Simulation summary

* rhombohedral ordered InP<sub>0.5</sub>As<sub>0.5</sub> in #166: GFN1-xTB (tight binding) bulk modulus 50 GPa
* trigonal O<sub>8</sub>TiW<sub>2</sub> in #164: rVV10 volume 15.3 Å³/atom
* monoclinic GaInSSe<sub>2</sub> in #9: r2SCAN lowest optical phonon at the zone centre (negative if imaginary) 50.46 cm⁻¹, mean electronic relative permittivity 6.307, long-wavelength refractive index (mean over directions) 2.511
* monoclinic Co<sub>3</sub>NiRh<sub>2</sub> in #12, under uniaxial strain of +2% in the [001] direction: HSE06 magnetic moment 1.55 μB/atom
* rhombohedral ordered Mg<sub>0.2</sub>Zn<sub>0.8</sub>Se<sub>0.6</sub>Te<sub>0.4</sub> in #160, biaxial ε<sub>∥</sub> = -1%, (0001) plane: r2SCAN lowest optical phonon at the zone centre (negative if imaginary) 28.08 cm⁻¹
* delta-HfN: TM volume 11.4 Å³/atom [lab value: volume 11.53 Å³/atom (diffraction)]
* SnFe3Ge2 in P6/mmm: PET-OMat-S (machine-learned potential) shear modulus (Hill average) 60.39 GPa, Young's modulus (Hill average) 151.8 GPa, elastic constant C11 188.2 GPa, elastic constant C12 82.74 GPa, elastic constant C13 43.58 GPa, elastic constant C33 221.8 GPa
* rhombohedral GaSrZn<sub>2</sub> in #166: r2SCAN density of states within about 0.2 eV of the Fermi level 0.470 states/eV per atom, mean Fermi velocity 6.571 10⁵ m/s, shear modulus (Hill average) 23.45 GPa, Young's modulus (Hill average) 60.39 GPa, Poisson's ratio (Hill average) 0.288, longitudinal speed of sound in a polycrystal 3.863 km/s
* tetragonal CSi in #136, (001) plane strained biaxially by +1.6%, remaining dimensions unchanged: HSE06 calculated smallest direct gap 4.092 eV [lab value: unstrained CSi (cubic, F-43m): smallest direct gap 6.0 eV (300 K)]
* orthorhombic Br<sub>3</sub>ClIn<sub>2</sub>Pd in #38: BLYP formation energy -0.83 eV/atom
* orthorhombic AlAs<sub>2</sub>Ga<sub>2</sub>N in #44, under uniaxial strain of +0.75% in the [100] direction: PBEsol lowest optical phonon at the zone centre (negative if imaginary) 63.92 cm⁻¹
* orthorhombic Ga<sub>2</sub>InSb<sub>3</sub> in #44: PBEsol lattice constant a 4.417 Å, lattice constant b 13.25 Å, lattice constant c 6.251 Å, density 5.624 g/cm³, mean distance to the nearest neighbour 2.673 Å
* In6AlAs7 in R3m: PET-OMat-S (machine-learned potential) volume 28.7 Å³/atom
* monoclinic ordered HfTe<sub>0.75</sub>Se<sub>0.25</sub> in #5: optB86b-vdW (remark: doubtful: it includes the strain energy of another functional's geometry) formation energy -0.77 eV/atom
* rhombohedral CaSe<sub>2</sub>Sn in #166: PBEsol shear modulus (Hill average) 30.06 GPa, Young's modulus (Hill average) 75.96 GPa, elastic constant C11 88.40 GPa, elastic constant C12 27.62 GPa, elastic constant C13 41.22 GPa
* rhombohedral S<sub>2</sub>Se<sub>4</sub>Zr<sub>3</sub> in #146: vdW-DF3-opt1 volume 23.8 Å³/atom
* tetragonal AsIZn<sub>2</sub> in #122: SevenNet-0 (machine-learned potential) volume 28.7 Å³/atom
* monoclinic CIn<sub>3</sub>N<sub>3</sub>Si in #6: RS-DDH calculated band gap 1.67 eV
* Ga2AlBSb4 in P3m1: PBEsol (remark: without LO-TO splitting) highest zone-center phonon 517 cm-1
* CsCl-type PdSc: PET-OMAD-S (machine-learned potential) bulk modulus 113 GPa
* tetragonal Br<sub>2</sub>Fr<sub>2</sub>K<sub>2</sub>O in #139: HSE06 calculated band gap 2.20 eV
* trigonal CN<sub>5</sub>V<sub>2</sub>W<sub>4</sub> in #156: PBEsol elastic constant C33 693.7 GPa, elastic constant C44 134.7 GPa, Poisson's ratio (Hill average) 0.290, longitudinal speed of sound in a polycrystal 6.816 km/s, transverse speed of sound in a polycrystal 3.710 km/s, elastic Debye temperature 581.6 K
* orthorhombic Al<sub>3</sub>GaGd in #42: r2SCAN magnetic moment 1.46 μB/atom
* monoclinic Ag<sub>2</sub>GeO<sub>3</sub> in #9: HSE06 calculated smallest direct gap 2.013 eV